First-principles data

hexagonal gallium sesquisulfide
functional: r2SCAN+SOC
calculated band-gap energy: 2.31 eV
observed: Ga2S3 (Cc): band gap = 3.4 eV

NaCaAlH6 (F-43m), lattice fixed to that of NaSrAlH6
functional: r2SCAN
remark: without LO-TO splitting
highest Γ-point phonon frequency: 1568 cm-1

Cd4Zn2Se5Te (P3m1), at p = 2 GPa
functional: PBEsol
average volume per atom: 26.2 Å^3/atom

InGa3As4 (Pmm2), -1% biaxial strain in the (010) plane
functional: GFN1-xTB (tight binding)
energy relative to the unstrained structure: 1.570 meV atom⁻¹
mean biaxial stress (tension positive): -1.044 GPa

ScAl5N6 (P3m1), -3% (0001) biaxial strain
functional: HSE06
calculated band-gap energy: 4.12 eV

Ga5PAs2Sb2 (Imm2)
functional: PBEsol
compression modulus: 63 GPa

PtCu2Al (P4/mmm)
functional: PBEsol
C13: 149.9 GPa
C33: 241.3 GPa
C44: 88.84 GPa
isotropically averaged Drude plasma energy: 6.696 eV
in-plane Drude plasma frequency: 7.188 eV
bare c-axis plasma frequency ωp,c: 5.584 eV

NiPt5Co2 (I4/mmm)
functional: PBEsol+DMFT
largest lasting magnetic moment of any d shell in the paramagnetic regime: 1.650 μB
max. instantaneous d moment: 1.937 μB
effective mass enhancement: 3.297

half-Heusler yttrium platinum antimonide
functional: PET-OMAD-S (machine-learned potential)
compression modulus: 105 GPa

Ti4GeSiC2 (P-6m2)
functional: r2SCAN
D_calc: 5.021 g cm⁻³
nearest-neighbor distance averaged over all atoms: 2.264 Å
unit-cell parameter a: 3.066 Å
cell parameter along the c axis: 12.85 Å
average of the 12 shortest interatomic distances from the Ge site: 2.899 Å

BaCa2Pb3S6 (C2/m)
functional: PBEsol
calculated band-gap energy: 1.54 eV

coesite (silicon dioxide) (C2/c), +2.4% (100) biaxial strain
functional: r2SCAN
unit-cell parameter a: 7.127 Å
lattice parameter b: 12.69 Å
cell parameter along the c axis: 7.306 Å
D_calc: 2.802 g cm⁻³
nearest-neighbor distance averaged over all atoms: 1.619 Å
minimum first-shell distance around Si: 1.615 Å
observed: SiO2 (C2/c): a = 7.146, b = 12.392, c = 7.178 Å (single crystal, single-crystal X-ray diffraction, on the paper's own axes); unstrained SiO2 (α tridymite, C2/c): density = 2270 kg/m³, or 2.27 g/cm³